- C3 Cr4 Nb2 (space group #51): DFT-r2SCAN calculated density 6.73 g/cm3, signed distance to the hull of all other phases (positive above) 69 meV atom⁻¹, cohesive energy 5.74 eV atom⁻¹, N(E<sub>F</sub>) 0.18 per eV per atom
- CoPd2ZrO6 (space group P1): r²SCAN+U largest atom-resolved magnetic moment 2.59 Bohr magnetons, μ<sub>0M</sub> 0.00 T, magnetic energy difference ΔE = E<sub>other</sub> − E<sub>FM</sub> (lowest-energy other order) -10 meV per magnetic atom
- CdZn4O5 (space group Pna21): DFT-r2SCAN net magnetic moment μ 0.00 μB per atom
- Ca1 Mg3 Nb5 (space group #107): DFT-r2SCAN volume 21.4 A^3/atom
- AuSe (gold monoselenide) (space group #131), no spin: r²SCAN+rVV10 volume 24.5 A^3/atom [experimental value: AuSe (C2/m): volume = 23.02 Å³/atom (diffraction)]
- Zr3Co3GaSi2 (space group Pnma), (101) surface: DFT-r2SCAN E<sub>vac</sub> − E<sub>F</sub> 3.56 eV
- BaV2O2F8 (space group P622): DFT-HSE06 calculated minimum vertical gap between the valence and conduction bands 5.59 eV, calculated density 2.43 g/cm3, signed distance to the hull of all other phases (positive above) -37 meV atom⁻¹
- Bi2 O4 V1 (space group #14): r²SCAN+U+rVV10 E<sub>form</sub> -1.52 eV atom⁻¹
- La1 N5 Ti1 Zr2 (space group #4): DFT-r2SCAN volume 13.2 A^3/atom
- Ge1 Hf2 N4 (space group #62): DFT-r2SCAN calculated density 9.24 g/cm3, cohesive energy 6.39 eV atom⁻¹
- C36 N2 S5 (space group #5): r²SCAN+rVV10 E<sub>form</sub> 0.07 eV atom⁻¹
- B12 H10 Mg1(011) surface (space group #74): DFT-r2SCAN (remark: may be polar) γ<sub>surf</sub> 0.54 J/m2
- ScFe2Ge (space group P63/mmc), (10-13) surface: DFT-r2SCAN E<sub>vac</sub> − E<sub>F</sub> 3.84 eV
- C1 Ru4 (space group #164): DFT-r2SCAN calculated density 11.46 g/cm3, signed distance to the hull of all other phases (positive above) 129 meV atom⁻¹, cohesive energy 6.43 eV atom⁻¹, N(E<sub>F</sub>) 0.64 per eV per atom
- Al4 Mo3 Ti9 (space group #123): DFT-r2SCAN calculated E<sub>gap</sub> 0.00 eV
- Al1 Mo3 N5 (space group #162): DFT-r2SCAN net magnetic moment μ 0.00 μB per atom
- In1 Rh2 V1(221) surface (space group #225): DFT-r2SCAN E<sub>vac</sub> − E<sub>F</sub> 3.99 eV
- RbNaCoMnSe3 (space group P-1): DFT-r2SCAN calculated density 4.06 g/cm3, cohesive energy 3.43 eV atom⁻¹
- Al1 Cr3 Fe5 N1 Ni3 O15 (space group #8): DFT-r2SCAN net magnetic moment μ 0.36 μB per atom
- Y2ZnGeO6 (space group Ibca): DFT-r2SCAN E<sub>form</sub> -2.82 eV atom⁻¹
- Ge1 Mo2 O7 (space group #13): r²SCAN+rVV10 volume 12.7 A^3/atom
- Mo1 O5 Si1 (space group #9): r²SCAN+rVV10 calculated density 3.75 g/cm3, signed distance to the hull of all other phases (positive above) 41 meV atom⁻¹, cohesive energy 6.04 eV atom⁻¹
- Gd3 O24 Y13 (space group #1): DFT-r2SCAN calculated density 5.54 g/cm3, signed distance to the hull of all other phases (positive above) 1 meV atom⁻¹, cohesive energy 7.19 eV atom⁻¹
- Fe8 Mn1(310) surface (space group #139): DFT-r2SCAN E<sub>vac</sub> − E<sub>F</sub> 4.02 eV